Compound, Symmetry, expt., Theory, Remark, Result
barium beryllium plutonium nitride BaBePuN3, P21/m, -, HSE06, -, theoretical direct band gap 1.37 eV
Ta3AsP6O24, R3, -, HSE06, -, theoretical direct band gap 3.97 eV; theoretical electronic band gap E_g with SOC included 3.91 eV; theoretical spin-orbit-corrected direct band-gap energy 3.91 eV
Ni2UO10P2, C2/m, -, HSE06, -, theoretical direct band gap 3.34 eV; theoretical electronic band gap E_g with SOC included 3.17 eV
HgTeF6, P-31c, -, HSE06, -, theoretical direct band gap 3.13 eV; theoretical electronic band gap E_g with SOC included 2.84 eV; theoretical spin-orbit-corrected direct band-gap energy 3.08 eV
calcium nickel hydride Ca2NiH6, Fm-3m, -, HSE06, -, theoretical direct band gap 1.56 eV
C15H10N2O2S, Cc, -, HSE06, -, theoretical direct band gap 3.84 eV; theoretical electronic band gap E_g with SOC included 3.80 eV
MnSnGeO6, P42nm, -, r²SCAN+U, -, theoretical direct band gap 1.49 eV; theoretical electronic band gap E_g with SOC included 1.19 eV
cadmium iron tin oxide CdFeSnO4, Imma, -, HSE06, -, theoretical direct band gap 0.29 eV
RuBr4 (ruthenium tetrabromide), P2/m, -, HSE06, -, theoretical direct band gap 1.56 eV
IrLiTeO6, P-31c, -, HSE06, -, theoretical direct band gap 0.96 eV
sodium cadmium thorium sulfide Na2CdThS4, P2/m, -, r²SCAN, -, theoretical direct band gap 2.63 eV; theoretical electronic band gap E_g with SOC included 2.47 eV
Cr3TeI6Br, P3m1, -, HSE06, -, theoretical direct band gap 1.73 eV; theoretical electronic band gap E_g with SOC included 1.10 eV
rubidium potassium palladium fluoride Rb2KPdF6, I4/m, -, HSE06, -, theoretical direct band gap 3.06 eV
C8H15N3S, P-1, -, r²SCAN+rVV10, -, theoretical direct band gap 3.38 eV
sodium thallium iridium chloride Na2TlIrCl8, P2/m, -, HSE06, -, theoretical direct band gap 1.86 eV; theoretical electronic band gap E_g with SOC included 1.74 eV; theoretical spin-orbit-corrected direct band-gap energy 1.80 eV
Tl2MnF6, Fm-3m, -, HSE06, -, theoretical direct band gap 3.81 eV; theoretical electronic band gap E_g with SOC included 3.77 eV
C12H24Ba2Cl2N4NiO18, P-1, -, HSE06, -, theoretical direct band gap 3.83 eV
51R-silicon carbide, R3m, "SiC (3C, F-43m): smallest direct gap = 6.0 eV (298 K)", GW (G0W0 from r²SCAN), -, theoretical direct band gap 4.47 eV; VBM quasiparticle weight Z 0.80; quasi-particle pole strength at the conduction band bottom 0.83
zinc uranium fluoride ZnUF6, C2/m, -, HSE06, -, theoretical direct band gap 3.56 eV
K3Pu3TeS8, R-3m, -, HSE06, -, theoretical direct band gap 2.17 eV
rubidium uranium chloride Rb3UCl7, Cm, -, r²SCAN+U, -, theoretical direct band gap 1.77 eV; theoretical electronic band gap E_g with SOC included 1.54 eV
K3Er3NpS8, R-3m, -, HSE06, 4f levels left out, theoretical direct band gap 3.13 eV
potassium sodium scandium fluoride K2NaScF6, I4/m, -, r²SCAN, -, theoretical direct band gap 7.91 eV
europium titanium vanadium oxide EuTiV2O8, C2, -, HSE06, -, theoretical direct band gap 0.31 eV
W2MnLa2Ra2O12, R-3m, -, HSE06, -, theoretical direct band gap 2.57 eV; theoretical electronic band gap E_g with SOC included 2.53 eV
Sr2PtH6, Cmce, -, r²SCAN, -, theoretical direct band gap 1.56 eV; theoretical electronic band gap E_g with SOC included 1.47 eV
CsCl-type rubidium iodide, Pm-3m, "RbI (NaCl structure, Fm-3m): band gap = 6.15 eV; RbI (rocksalt, Fm-3m): band gap = 6.1 eV", HSE06, -, theoretical direct band gap 4.83 eV; theoretical electronic band gap E_g with SOC included 4.47 eV; theoretical spin-orbit-corrected direct band-gap energy 4.47 eV
strontium copper chloride Sr2Cu2Cl7, C2/m, -, r²SCAN+rVV10, -, theoretical direct band gap 0.46 eV
cesium rubidium ruthenium fluoride CsRbRuF6, P312, -, HSE06, -, theoretical direct band gap 2.53 eV
Mg3Sb2 (magnesium antimonide), Fdd2, "Mg3Sb2 (hexagonal, P-3m1): band gap = 0.82 eV", HSE06, -, theoretical direct band gap 1.08 eV; theoretical electronic band gap E_g with SOC included 0.58 eV; theoretical spin-orbit-corrected direct band-gap energy 1.00 eV
C7H2Cl3N, P21/c, -, HSE06, -, theoretical direct band gap 4.33 eV; theoretical electronic band gap E_g with SOC included 4.33 eV
ordered Sr0.5Ca0.5ClF, P4/nmm, -, r²SCAN, -, theoretical direct band gap 6.09 eV